Computed values

formula; symmetry; system; experiment; theory; remark; result
lanthanum nickel borocarbide; I4/mmm; neutral C monovacancy (V_C), 30-atom cell; -; GGA-PBEsol; -; density of states within about 0.4 eV of the Fermi level 0.435 states/eV per atom
Al3As2P; Cmc21; -; -; r²SCAN; -; hole mass (harmonic mean over directions) 0.365 m_e
defect chalcopyrite CdGa2Se4; I-4; -; volume = 25.28 Å³/atom (diffraction); GGA-PBE; -; volume 27.0 Å³/atom
cadmoselite (cadmium selenide); -; (10-10) slab, 7.5 Å film; bulk CdSe (hexagonal, P63mc): band gap = 1.7 eV; WC; -; theoretical smallest direct gap 1.475 eV
LiAgTa2O6; R3; neutral Ta monovacancy (V_Ta) (site 2 of 2), 40-atom cell, from the pure elements; -; PBE+rVV10L; doubtful: it includes the strain energy of another functional's geometry; defect formation energy 13.21 eV
(001) W2MoSi6 surface; C222; 13.2 Å film; -; optB88-vdW; doubtful: it includes the strain energy of another functional's geometry; surface energy 2.08 J/m2
CoNiCu; I4mm; -; -; GGA-PBEsol; -; net moment 0.73 μB/atom
iron(II) selenide; -; As substitutional on Se (As_Se) in a sheet, 25% As; -; GGA-PBEsol; -; spin polarisation near the Fermi level -33.10 %
Zn3S2Se; Imm2; -; -; CHGNet 0.3.0 (machine-learned potential); -; volume 21.2 Å³/atom
GaAl3N4; Pmn21; neutral antisite Al on the Ga sublattice (Al_Ga), 32-atom cell; Al0.75Ga0.25N (alloy, wurtzite, P63mc): band gap = 5.25 eV (film, 300 K, deep-UV photoluminescence); HSE06@PBE; -; "theoretical widest gap near the Fermi level 4.979 eV; theoretical gap between filled and empty levels 4.979 eV"
Mo3Te2Se4; -; 2D form; -; PBE0@PBE; -; electron affinity 3.13 eV
CoNiSi4; R-3m; neutral antisite Si on the Ni sublattice (Si_Ni), 24-atom cell; -; r²SCAN; -; density of states within about 0.4 eV of the Fermi level 0.237 states/eV per atom